SrZn2P2 (P-3m1): calculated and measured properties

Direct gap. Calculations give 1.18 eV with MS2, 0.79 eV with rev-vdW-DF2, 1.89 eV with GW (G0W0@r2SCAN), 0.97 eV with revPBE, 1.81 eV with r2SCANh, 1.79 eV with HSE06 hybrid DFT, 0.87 eV with PBEsol+SOC, 0.85 eV with GGA-PBE, 0.94 eV with PBE+D3(BJ), 0.94 eV with PW91, 1.63 eV with GW (G0W0@PBE), 1.27 eV with r2SCAN meta-GGA, 0.89 eV with DFT-LDA and 0.89 eV with GGA-PBEsol. In the lab it is 1.89 eV (smallest direct gap, powder, diffuse reflectance).

Lattice constant a. Calculations give 4.081 Å with r2SCAN meta-GGA, 4.048 Å with GGA-PBEsol and 4.101 Å with HSE06 hybrid DFT. In the lab it is 4.1 Å (powder, Guinier X-ray diffraction).

Band gap. Calculations give 0.82 eV with GGA-PBE, 3.08 eV with SOGGA11-X, 1.46 eV with LAK, 1.06 eV with MS2, 1.67 eV with GW (G0W0@r2SCAN), 1.05 eV with r2SCAN+rVV10, 1.73 eV with HLE16, 1.47 eV with HSE06 hybrid DFT, 1.09 eV with r2SCAN meta-GGA, 0.68 eV with DFT-LDA, 0.80 eV with PBE+D3(BJ), 0.70 eV with GGA-PBEsol, 0.86 eV with vdW-DF-C09 and 1.39 eV with GW (G0W0@PBE). Measurements give 1.7 eV (powder, diffuse reflectance).

Lattice constant c. Calculations give 7.021 Å with GGA-PBEsol, 7.107 Å with r2SCAN meta-GGA and 7.111 Å with HSE06 hybrid DFT. In the lab it is 7.101 Å (powder, Guinier X-ray diffraction).